First-principles data

1. MgV2O6 [C2/m]: DFT (PBEsol) shortest interatomic distance d_min 1.632 Å
2. GeN2OSi [No. 9], (010) slab, 8.5 Å film: HSE06@PBE computed band-gap energy 3.77 eV
3. GePbS3 [No. 14]: rev-vdW-DF2 volume per atom 25.0 Å3/atom
4. AgBiP2Se6 [No. 4]: r²SCAN+rVV10 (remark: doubtful: it includes the strain energy of another functional's geometry) E_f -0.18 eV/atom
5. ordered Ta0.5Nb0.5N [No. 187]: PET-OMAD-S (machine-learned potential) (remark: without LO-TO splitting) ω_max(Γ) 664 cm^-1
6. NaBiSSe [R3m], (11-20) surface, 8.3 Å film: DFT (PBEsol) CBM depth below vacuum 3.21 eV
7. Ge2Sc2SeTe4 [No. 8], (010) slab, 5.8 Å film: DFT (PBEsol) computed minimum direct band gap 1.435 eV
8. 3C-SiC [F-43m]: DFT (PBEsol) volume per atom 10.4 Å3/atom [lab value: volume 10.35 Å³/atom (diffraction)]
9. PtS2Se2Sn [No. 12]: r²SCAN+rVV10 (remark: doubtful) effective mass of electrons 0.43 m_e
10. L12 Pt3Ti: rev-vdW-DF2 (remark: doubtful: it includes the strain energy of another functional's geometry) E_f -0.87 eV/atom
11. Bi4SeTe2 [No. 166]: HSE06 hybrid DFT computed band-gap energy 0.17 eV
12. Ge15P [C2/m], far pair: DFT (PBEsol) minimum distance between the two phosphorus atoms 4.756 Å
13. ordered NiAs0.5Sb0.5 [No. 187]: MACE-MPA-0 (machine-learned potential) volume per atom 16.2 Å3/atom
14. orthorhombic TiNiSi [Pnma], (100) surface, 6.2 Å film: PET-OMat-S (machine-learned potential) γ_surf 2.46 J m-2
15. PdS6Ta2, atomically thin sheet: DFT (PBE) WF 5.52 eV
16. ordered Hf0.5Ti0.5Si2 [No. 11], neutral Hf_Ti defect, 24-atom cell, from the pure elements: DFT (PBEsol) defect formation energy 0.04 eV
17. BaCo2O8P2 [No. 148]: MACE-MPA-0 (machine-learned potential) volume per atom 12.8 Å3/atom [lab value: volume 12.15 Å³/atom (298 K, diffraction)]
18. BiIr2NbS8 [No. 31], atomically thin sheet, 1 layer: DFT-LDA (remark: doubtful: it includes the strain energy of another functional's geometry) E_f -0.58 eV/atom
19. ordered Sn0.2Ge0.8Se0.2Te0.8 [No. 160], (11-20) slab, 6.3 Å film: PET-MAD-S 1.6 (machine-learned potential) γ_surf 0.44 J m-2
20. Nb [Im-3m], (001) surface, 6.6 Å film: DFT (PBE) WF 3.61 eV [lab value: work function 4.02 eV (bcc, single crystal, (001) face)]
21. rock salt SeTb: DFT (PBEsol) magnetic moment 2.81 μ_B/atom
22. ordered Sc0.5Al0.5N [No. 123], neutral V_Al defect, 32-atom cell: DFT-LDA (remark: doubtful) total magnetic moment per cell 0.947 μ_B
23. Mg2O3Zn [No. 2]: HSE06@PBE computed largest energy gap near the Fermi level 4.497 eV, computed occupied-unoccupied gap 4.497 eV
24. H5La2 [No. 141], F_H defect (14-fold site), 5% F: DFT (PBE) density of states N(E) averaged over approximately EF ± 0.4 eV 0.183 states/eV per atom
25. n = 2 Ruddlesden–Popper O7Sr3Ti2, La_Sr defect (12-fold site), 1 in 6: DFT (PBE) lattice parameter a 3.943 Å, unit-cell parameter c 20.44 Å, average distance from the dopant site to its 12 nearest neighbors 2.756 Å, relative change in mean atomic volume 0.243 %
26. alpha-MoB2 [P6/mmm], (11-20) surface, 6.0 Å film: r²SCAN+SOC density of states N(E) averaged over approximately EF ± 0.2 eV 0.515 states/eV per atom
27. Co2Cu2Al [Imm2], (110) surface, 6.2 Å film: DFT (PBEsol) density of states N(E) averaged over approximately EF ± 0.2 eV 0.782 states/eV per atom, spin polarization near the Fermi level -47.82 %, largest single-site spin moment (m_max) 1.607 μ_B
28. wurtzite ZnS [P63mc], (10-10) surface, 13.1 Å film: PBE0@PBE VBM depth below vacuum 7.18 eV [lab value: ZnS (phase not stated): ionisation energy 7.6 eV]
29. alpha-MnTe [No. 194], neutral V_Te defect, 36-atom cell: r2SCAN meta-GGA density of states N(E) averaged over approximately EF ± 0.4 eV 0.267 states/eV per atom, spin polarization near the Fermi level -1.13 %, total magnetic moment per cell 0.220 μ_B, largest single-site spin moment (m_max) 4.317 μ_B
30. ordered Zr0.5Ti0.5O2 [No. 119], neutral Ti_Zr defect, 30-atom cell, from the pure elements: DFT-LDA (remark: doubtful: it includes the strain energy of another functional's geometry) defect formation energy 1.74 eV
31. MoSeTe [No. 186], atomically thin sheet, 1 layer: DFT-LDA (remark: doubtful) VBM depth below vacuum 5.74 eV
32. ordered MgS0.6Se0.4 [No. 160], (11-20) slab, 4.1 Å film: HSE06 hybrid DFT computed band-gap energy 3.89 eV